Computed values

According to DFT (PBE), Al2Mg2Sr [Cm] has a density of states within about 0.2 eV of the Fermi level of 0.418 states/eV per atom.
According to r²SCAN+rVV10, IGZO (InGaZnO4) [R3m] has a theoretical band gap of 1.74 eV. When InGaZnO4 (R-3m) is measured, the band gap is 3.5 eV (single crystal).
According to MACE-MPA-0 (machine-learned potential), ordered In0.8Al0.2N [R-3m] (remark: without LO-TO splitting) has a highest zone-center phonon of 584 cm-1.
At the DFT-LDA level, cubic boron arsenide shows a Poisson's ratio (Hill average) of 0.153, a Vickers hardness (empirical estimate) of 20.21 GPa, a longitudinal speed of sound in a polycrystal of 7.817 km/s, a transverse speed of sound in a polycrystal of 5.002 km/s and an elastic Debye temperature of 690.5 K. In experiments on it, the Poisson's ratio is 0.22 (cubic), the microindentation hardness is 19 GPa and the Debye temperature is 800 K (zincblende).
According to DFT (PBEsol), CuAlTi2O6 [R3] (remark: without LO-TO splitting) has a highest zone-center phonon of 708 cm-1.
According to DFT (PBEsol), Sn5Ge11 [Pmm2] (+1.5% biaxial strain in the (010) plane) has a density of states within about 0.4 eV of the Fermi level of 0.085 states/eV per atom, an energy relative to the unstrained cell of 4.280 meV/atom and a mean in-plane stress, positive in tension of 1.678 GPa.
At the DFT (PBE) level, a sheet of CrGeTe3 (+1% biaxial strain in its plane) shows an ionization potential of 5.08 eV.
According to r2SCAN meta-GGA, SrCo4CrO7 [Cmc21] has a magnetic moment of 0.16 μB/atom.
At the PBE+U level, GeO8Ti3 [P4/mmm] (on the lattice of Hf3GeO8) (remark: doubtful: the gap is so narrow that the bands may be crossed or inverted) shows a theoretical smallest direct gap of 0.147 eV.
At the optB88-vdW level, Zn5S3Se2 [R3m] shows an electron effective mass of 0.14 m_e.
According to RPBE, a sheet of GaTe has an electron effective mass of 0.28 m_e.
At the DFT (PBE) level, ordered CrP0.5As0.5 [P-6m2] (at 6 GPa) shows a change in volume of -5.297 %.
According to DFT-LDA, CoRuSi2 [P2_1] has a magnetic moment of 0.00 μB/atom.
At the DFT (PBEsol) level, 27R-silicon carbide (+2% biaxial strain in the (0001) plane) shows an electron effective mass of 0.38 m_e. As measured, unstrained SiC (α, wurtzite, P63mc) has an electron mass of 0.6 m_e.
At the DFT (PBE) level, fluorite-type cobalt disilicide [Fm-3m] (remark: without LO-TO splitting) shows a highest zone-center phonon of 332 cm-1.
At the PET-OMAD-S (machine-learned potential) level, GeNiPdSi [Pmn2_1] (+1.5% biaxial strain in the (001) plane) shows an energy relative to the unstrained cell of 3.982 meV/atom and a mean in-plane stress, positive in tension of 2.906 GPa.
At the SevenNet-l3i5 (machine-learned potential) level, GeNiPt [I-4m2] (-2.25% biaxial strain in the (001) plane, other dimensions held) shows an energy relative to the unstrained cell of 14.89 meV/atom and a mean in-plane stress, positive in tension of -7.322 GPa.
At the optB88-vdW level, hexagonal boron nitride (remark: doubtful) shows a hole mass (harmonic mean over directions) of 0.957 m_e.
At the DFT (PBE) level, GeHfN2 [P4/mmm] shows a density of states within about 0.2 eV of the Fermi level of 0.354 states/eV per atom, a mean Fermi velocity of 6.982 10⁵ m/s, a shear modulus (Hill average) of 83.93 GPa, a Young's modulus (Hill average) of 219.4 GPa, an elastic constant C11 of 324.1 GPa and an elastic constant C12 of 131.5 GPa.
At the r2SCAN meta-GGA level, BIn4P5 [Cm] (+1% biaxial strain in the (001) plane) shows a hole mass (harmonic mean over directions) of 0.169 m_e, an energy relative to the unstrained cell of 1.697 meV/atom and a mean in-plane stress, positive in tension of 1.280 GPa.
According to DFT (PBE), ordered TiSi0.5Ge0.5 [Pmmm] has a lowest optical phonon at the zone centre (negative if imaginary) of 81.08 cm⁻¹.
At the GFN1-xTB (tight binding) level, Si5Sn [P3m1] (on the lattice of GeSi5) shows a bulk modulus of 100 GPa.
At the DFT (PBE) level, ordered Ba1.5Sr0.5OI2 [Cm] shows an electron effective mass of 0.59 m_e.
At the vdW-DF level, PbSnTe2 [P4/mmm] (+0.75% uniaxial strain along [100]) shows a lowest optical phonon at the zone centre (negative if imaginary) of -53.42 cm⁻¹.
At the r2SCAN meta-GGA level, Mo2N4WZr [P2/m] (+3% uniaxial strain along [010]) shows a lattice constant a of 4.947 Å, a lattice constant b of 3.013 Å, a lattice constant c of 5.743 Å, a density of 10.15 g/cm³, a mean distance to the nearest neighbour of 2.189 Å and a shortest distance from Mo to its first shell of neighbours of 2.204 Å.
According to DFT (PBEsol), rutile germania (-3.6% uniaxial strain along [001]) has a volume of 9.3 Å³/atom. As measured, unstrained GeO2 (P42/mnm) has a volume of 9.20 Å³/atom (diffraction).
According to DFT-LDA, Ag3Cu3Sn2 [Pmm2] (+2% biaxial strain in the (001) plane) has a theoretical band gap of 0.00 eV.
At the PET-OMat-S (machine-learned potential) level, Ge3Pd6Si3Zr [P-6m2] shows a lowest optical phonon at the zone centre (negative if imaginary) of -102.9 cm⁻¹.
At the PET-OMAD-S (machine-learned potential) level, germanium carbide (GeC) [Cm] (+2.4% uniaxial strain along [010]) shows a volume of 12.5 Å³/atom.
According to DFT (PBE), HfO6S2 [Pa-3] has an electron effective mass of 1.06 m_e.
At the DFT-LDA level, HfNbO4 [P2_1/c] shows a volume of 11.8 Å³/atom.
According to PET-OMat-S (machine-learned potential), Ge3NbSi7W4 [Cm] has a volume of 14.4 Å³/atom.